First-principles data

[PW91] WTe2, sheet: density of states within about 0.2 eV of the Fermi energy = 0.166 states/eV per atom
[HSE06] WS2 (#194), +1.5% biaxial strain in the (0001) plane: calculated VBM–CBM gap = 1.41 eV; vs lab value: WS2 (layered van der Waals crystal, P63/mmc): band gap 1.4 eV (300 K, ionic liquid-gated ambipolar transistor transfer curves)
[SevenNet-0 (machine-learned potential)] AlNbO4 (#115): mean atomic volume = 10.1 Å³/atom
[TPSS] AlW2Mo3 (#6), +2% biaxial strain in the (100) plane: density of states within about 0.2 eV of the Fermi energy = 0.576 states/eV per atom